First-principles data

Within AM05, Ca2MgN2 (C2/m) (-1% biaxial strain in the (001) plane) is found to have a computed lowest direct band-gap energy E_dir of 0.262 eV.

Within LDA, ZrMoSi (P-62m) is found to have an atomic volume of 16 Å^3/atom.

Mg3BN3 (P63/mmc) was studied in r²SCAN+rVV10, where its computed lowest direct band-gap energy E_dir equals 1.808 eV.

Ti3Mo (No. 38) was studied in OFR2, where its density of states within about 0.2 eV of the Fermi energy equals 1.342 states/eV per atom and its avg. Fermi velocity v_F equals 2.463 10⁵ m/s.

Sr2Au2NiO2Se2 (No. 139) (on the lattice of Sr2Ag2NiO2Se2) was studied in PET-OMat-S (machine-learned potential), where its lowest optical phonon frequency at Γ (imaginary shown as negative) equals -58.88 1/cm.

Within optB88-vdW, SnGeTiO6 (No. 149) is found to have an atomic volume of 11 Å^3/atom.

Within PET-MAD-S 1.6+D3(BJ) (machine-learned potential), BiRhI6 (C2) is found to have a bulk modulus K of 14 GPa.

Within LDA, Au2AsPO8 (No. 5) is found to have an atomic volume of 14 Å^3/atom.

Within HSE, Cr4Al (No. 12) is found to have a density of states within about 0.4 eV of the Fermi energy of 0.413 states/eV per atom.

Cu2TeI6 (No. 148) was studied in PET-OMat-S+D3(BJ) (machine-learned potential), where its atomic volume equals 34 Å^3/atom.

Within r²SCAN, Cu3Sn (No. 194) is found to have a lowest optical phonon frequency at Γ (imaginary shown as negative) of 85.56 1/cm.

SnPb3 (No. 115) was studied in r²SCAN, where its density of states within about 0.4 eV of the Fermi energy equals 0.229 states/eV per atom, its highest zone-center phonon frequency of the computed cell equals 138.8 1/cm and its enthalpy of mixing ΔH_mix with respect to pure Fd-3m tin and Fd-3m lead equals 21.57 meV/atom.

Within GGA-PBEsol, Ru2ZrGe (No. 123) (remark: doubtful: the cell and its end members may not have kept one structure) is found to have a mixing energy relative to RuGe and RuZr in the Pm-3m structure of -99.18 meV/atom.

Within mBEEF, Sr2GeO4 (Ama2) is found to have a formation enthalpy of -2.8 eV/atom.

Within GGA-PBEsol, WCu2Ni (I4/mmm) is found to have a density of states within about 0.2 eV of the Fermi energy of 0.632 states/eV per atom, an avg. Fermi velocity v_F of 2.796 10⁵ m/s, a G_VRH of 73.32 GPa, a Hill-averaged Young's modulus of 199.2 GPa, an elastic stiffness constant C11 of 311.4 GPa and an elastic stiffness constant C12 of 182.6 GPa.

Within r²SCAN, Fr2CsK3Br6 (No. 12) is found to have an ε(0) of 5.

Within GGA-PBEsol, Cs2PbCl6 (No. 164) is found to have a bulk modulus K of 11 GPa.

Within LDA+SOC, SrZnSi (No. 194) is found to have a density of states within about 0.2 eV of the Fermi energy of 0.247 states/eV per atom.

wakefieldite (YVO4) was studied in GGA-PBEsol, where its formation enthalpy equals -3.1 eV/atom.

NiYScSiO6 (No. 146) was studied in HSE, where its highest zone-center phonon frequency of the computed cell equals 774.7 1/cm, its maximum site-projected spin moment equals 1.735 μB and its mixing energy relative to NiY2SiO6 and NiSc2SiO6 in the R-3 structure equals 8.408 meV/atom.

PbHgSeTe (No. 8) was studied in r²SCAN, where its atomic volume equals 33 Å^3/atom.

BeCu2Br4 (I-42m) was studied in r²SCANh, where its computed E_g equals 3.2 eV.

Within rSCAN, NaGaS2 (P-3m1) is found to have a computed E_g of 2.0 eV.

Ba2N2Cl (No. 15) was studied in r²SCAN, where its density of states within about 0.4 eV of the Fermi energy equals 0.403 states/eV per atom and its highest zone-center phonon frequency of the computed cell equals 1293 1/cm.

Within r²SCAN, RbTaF6 (No. 225) is found to have an atomic volume of 26 Å^3/atom.

CrTiSi2C4 (No. 156) was studied in r²SCAN, where its formation enthalpy equals -0.1 eV/atom.

TiHf2NbC4 (No. 25) was studied in optPBE-vdW, where its formation enthalpy equals -0.9 eV/atom.

Within r²SCAN, InAl7N5AsP2 (No. 6) (+1% uniaxial strain along [010]) is found to have an atomic volume of 15 Å^3/atom.

orthorhombic YInO3 (+1.6% biaxial strain in the (010) plane) was studied in MS1, where its computed E_g equals 3.1 eV. Experimentally, unstrained YInO3 (P63cm) has a band gap of 3.8 eV (powder, diffuse reflectance edge).

MoPd6Al (No. 123) was studied in EAM (force field), where its elastic stiffness constant C44 equals 59.75 GPa, its Poisson's ratio (Hill) equals 0.389, its v_L (polycrystal) equals 4.406 km s⁻¹, its transverse wave speed c_T in a polycrystalline solid equals 1.881 km s⁻¹ and its Debye temperature Θ_D from the average sound velocity equals 254.6 K.

zinc-blende GaN (No. 216) (+0.75% uniaxial strain along [111]) was studied in r²SCAN, where its E_strained − E_unstrained equals 0.723 meV/atom and its σ_uniaxial (tensile > 0) equals 2.860 GPa.

ZrIrCu (No. 63) was studied in AM05, where its density of states within about 0.2 eV of the Fermi energy equals 0.576 states/eV per atom.